Simulation summary

Within DFT-r2SCAN, orthorhombic molybdenum indium antimonide (Mo2In3Sb) (Fmm2) is found to have an enthalpy of formation of 0.1 eV atom⁻¹.
YScInN3 (P3m1) was studied in LAK (remark: doubtful: it includes the strain energy of another functional's geometry), where its enthalpy of formation equals -1.3 eV atom⁻¹.
Within DFT-HSE06, orthorhombic MgZnSSe (Pmm2) (at 1 GPa) is found to have a theoretical minimum vertical band gap of 3.242 eV.
hexagonal Nb-Ni compound NbNi2 (P6/mmm) was studied in rMS-RPBEl, where its enthalpy of formation equals -0.1 eV atom⁻¹.
Within rVV10, ε-MoO3 (under uniaxial strain of -1.5% in the [001] direction) (remark: without LO-TO splitting) is found to have a maximum zone-center phonon frequency (no LO-TO splitting) of 994 cm⁻¹. In the lab, unstrained MoO3 (alpha, orthorhombic layered, Pnma) shows a highest zone-centre phonon of 992 cm⁻¹ (300 K, micro-Raman).
Within DFT-r2SCAN, Ca2BiBr (R-3m) (remark: without LO-TO splitting) is found to have a maximum zone-center phonon frequency (no LO-TO splitting) of 200 cm⁻¹.
Within DFT-PBEsol, SrThI6 (R-3) (remark: doubtful) is found to have an electron effective mass of 4.02 mₑ.
tetragonal Ti-Fe-Ni compound Ti4FeNi (P4/mmm) was studied in EAM (force field), where its VRH shear modulus G equals 36.69 GPa, its aggregate Young's modulus Y (VRH) equals 100.0 GPa, its C11 equals 141.9 GPa, its C12 equals 114.1 GPa, its C13 equals 116.6 GPa and its C33 equals 124.4 GPa.
monoclinic indium gallium vanadium oxide (InGaV2O8) (C2/m) was studied in DFT-PBEsol, where its VRH shear modulus G equals 49.24 GPa, its aggregate Young's modulus Y (VRH) equals 125.3 GPa, its maximum phonon frequency at Γ (simulation cell) equals 942.9 cm⁻¹, its mixing energy relative to InVO4 and GaVO4 in the Cmcm structure equals -0.953 meV per atom, its VRH Poisson's ratio equals 0.272 and its longitudinal sound speed in the polycrystalline material equals 5.859 km/s.
Within DFT-PBEsol, ScTaO4 (C2/m) is found to have a directional harmonic mean hole mass ⟨1/m_h*⟩⁻¹ of 6.943 mₑ, a VRH shear modulus G of 55.16 GPa, an aggregate Young's modulus Y (VRH) of 149.7 GPa, a VRH Poisson's ratio of 0.356 and a longitudinal sound speed in the polycrystalline material of 6.467 km/s.
Within DFT-PBEsol, Mg5ZnO6 (P-3m1) (+1.5% biaxial strain in the (0001) plane) is found to have a minimum optical phonon frequency ω_min at the Γ point (imaginary modes negative) of 97.38 cm⁻¹, an average lattice thermal conductivity at 300 K of 11.28 W/m·K, a κ_lat ⊥ c at 300 K of 13.41 W/m·K, a c-axis κ_lat at 300 K of 7.005 W/m·K and a lattice thermal conductivity (κ_xx + κ_yy + κ_zz)/3 at 300 K with one isotope per element of 11.73 W/m·K.
Within DFT (LDA), hexagonal Ta-Al compound TaAl (P-6m2) is found to have an enthalpy of formation of -0.2 eV atom⁻¹. In the lab, TaAl (phase not stated) shows a formation enthalpy of -19.2 kcal/mol (298 K).
Within BEEF-vdW, 1T-NbTe2 (under uniaxial strain of -1.5% in the [1-100] direction) is found to have a minimum optical phonon frequency ω_min at the Γ point (imaginary modes negative) of 103.4 cm⁻¹.
trigonal cesium cadmium yttrium fluoride (CsCdYF6) (P312) was studied in DSH, where its theoretical bandgap equals 11.4 eV.
Within PBEsol+D3(BJ), trigonal calcium magnesium sulfide (Ca2MgS3) (P-3m1) is found to have an enthalpy of formation of -2.2 eV atom⁻¹.
La2Cu (P-3m1) was studied in PET-OMat-S (machine-learned potential), where its C44 equals 15.66 GPa, its VRH Poisson's ratio equals 0.389, its longitudinal sound speed in the polycrystalline material equals 2.617 km/s, its transverse elastic wave velocity in the polycrystal equals 1.115 km/s and its Debye characteristic temperature from elastic data equals 120.2 K.
Within SCAN, VPt (P4/mmm) is found to have a mean magnitude of the group velocity on the Fermi surface of 5.173 10⁵ m/s.
KNaNb2O6 (Pm) was studied in r²SCAN+D3(BJ), where its theoretical minimum vertical band gap equals 2.808 eV.
Within HISS+SOC, monoclinic cadmium mercury selenide (Cd2HgSe3) (Cm) is found to have a theoretical bandgap of 1.0 eV.
Within DFT-r2SCAN, monoclinic Sn2GeSi (C2/m) is found to have a mean Ge–neighbor distance (4 nearest neighbors) of 2.545 Å.
Within DFT-HSE06, tetragonal sodium gallium lead oxide (NaGaPbO4) (I-4) is found to have a theoretical density of 5.103 g/cm3, a mean nearest-neighbour distance of 1.943 Å, a unit-cell edge length a of 5.410 Å, a lattice parameter c of 8.093 Å and an average distance from the Pb site to its 4 nearest neighbors of 2.052 Å.
monoclinic Mg3Zn3S2Se2Te2 (C2) was studied in optB88-vdW (remark: doubtful), where its directional harmonic mean hole mass ⟨1/m_h*⟩⁻¹ equals 0.375 mₑ.
rhombohedral radium aluminum bromide (RaAl2Br6) (R3) was studied in HSE06+D3(BJ), where its cell volume per atom equals 35 Å³ per atom.
Within SG4, Sr2AgZn (P4/mmm) (remark: without LO-TO splitting) is found to have a maximum zone-center phonon frequency (no LO-TO splitting) of 122 cm⁻¹.